Simulation summary

Task: estimate the PBEsol result for Au incorporated on the Pt sublattice (AuPt) (site 1 of 2) in orthorhombic WMoPt<sub>2</sub> (space group Pmm2) (25% Au doping).
Answer: density of states within about 0.4 eV of the Fermi level 0.661 states/eV per atom

In experiments on Nb (Im-3m), the mean surface energy is 2.1 J/m² (high temperature, printed temperature unit doubtful).
Task: estimate the MACE-MPA-0 (machine-learned potential) result for a (110)-oriented surface of body-centered cubic Nb (thickness t = 11.7 Å).
Answer: surface energy 2.05 J/m2

Task: estimate the PBEsol result for Cl substituting for O (4-fold site) in LaLuO3 (space group Pnma) (4.17% Cl).
Answer: lattice constant a 5.960 Å, lattice constant b 8.538 Å, lattice constant c 5.829 Å, mean distance from the doped site to its 4 nearest neighbours 2.671 Å and change in volume per atom 3.034 %

Task: estimate the revPBE result for a (100) film of BaAl4 (about 9 Å thick, with Pb for the outermost Al).
Answer: work function 3.27 eV

Q: What does PBEsol give for the (100) surface of NbCrC (space group P4/nmm) (7.7 Å film)?
A: The work function is 4.05 eV.

Measurements on GaAlO3 (alloy, R-3c) find a band gap of 6.45 eV (film, XPS energy-loss onset).
Task: estimate the RPBE result for GaAlO3 (space group R3c).
Answer: calculated smallest direct gap 4.116 eV

Task: estimate the PBE+D3(BJ) result for InGa3Se3S (space group P3m1).
Answer: lattice constant a 3.787 Å and lattice constant c 15.96 Å

Task: estimate the HSE06 result for a sheet of 2H-WSSe (space group P63mc) (1 layer) (remark: doubtful).
Answer: electron affinity 3.07 eV

Task: estimate the r2SCAN result for a neutral Nb-on-Ge antisite (site 1 of 2) in ScGe2NbO8 (space group I-4) (24-atom cell, from the pure elements) (remark: doubtful: it includes the strain energy of another functional's geometry).
Answer: defect formation energy -2.68 eV

Task: estimate the PBEsol result for a neutral P vacancy (site 2 of 3) in a sheet of AsP (36-atom cell, P-rich).
Answer: defect formation energy 1.02 eV

Task: estimate the r²SCAN+rVV10 result for a sheet of 1T-CrTe2 (space group P-3m1) (3 layers).
Answer: net moment 0.86 μB/atom

Q: What does PBE0@PBE give for an ultrathin sheet of monoclinic InGa<sub>5</sub>Te<sub>6</sub> (space group Cm) (1-layer)?
A: The electron affinity is 3.21 eV.

Q: What does r2SCAN give for Ag incorporated on the Cu sublattice (AgCu) in lautite (CuAsS) (space group Pnma) (substitution level 1/8)?
A: The density of states within about 0.4 eV of the Fermi level is 0.076 states/eV per atom.

Task: estimate the r2SCAN result for the (010) surface of In2SbAs (space group Cm) (20.1 Å film).
Answer: electron affinity 4.22 eV

Task: estimate the PBE+D3(BJ) result for the (100) surface of LaTeF (space group P4/nmm) (4.3 Å film).
Answer: ionization energy 5.45 eV

Q: What does PBE0@PBE give for a (010)-oriented surface of orthorhombic InGaAlAs<sub>3</sub> (space group Imm2) (thickness t = 4.2 Å)?
A: The calculated band gap is 2.73 eV.

Q: What does RPBE give for CoNiSi4 (space group P4/mmm)?
A: The density of states within about 0.4 eV of the Fermi level is 0.189 states/eV per atom.

Task: estimate the PBE result for GaAlAsP (space group I212121).
Answer: density 3.792 g/cm³, mean distance to the nearest neighbour 2.411 Å, lattice constant a 5.623 Å, lattice constant b 5.624 Å, lattice constant c 11.22 Å and mean distance from As to its 4 nearest neighbours 2.475 Å

Task: estimate the PBEsol result for the (010) surface of Zr3TiN2 (space group Amm2) (7.7 Å film).
Answer: work function 3.40 eV

Task: estimate the PBE result for a (010)-oriented surface of monoclinic InSn (space group C2/m) (thickness t = 11.3 Å).
Answer: work function 4.05 eV

Task: estimate the HSE06@PBE result for the (100) surface plane of Pb3SSeTe (space group I4mm, #107) (8.7 Å film).
Answer: calculated smallest direct gap 1.298 eV

Task: estimate the vdW-DF-cx result for a (100)-oriented surface of monoclinic LiAgSe (space group P2<sub>1</sub>) (thickness t = 8.2 Å) (remark: doubtful: it includes the strain energy of another functional's geometry).
Answer: surface energy 0.66 J/m2

Task: estimate the HSE06 result for a (11-20) slab of GaSb (~8 Å thick, outermost Sb replaced by P).
Answer: electron affinity 3.68 eV

Task: estimate the r2SCAN result for Nb incorporated on the W sublattice (NbW) (3-fold site) in trigonal W<sub>2</sub>Ti<sub>2</sub>C<sub>3</sub>Si (space group P-3m1) (8.33% Nb doping).
Answer: density of states within about 0.4 eV of the Fermi level 0.395 states/eV per atom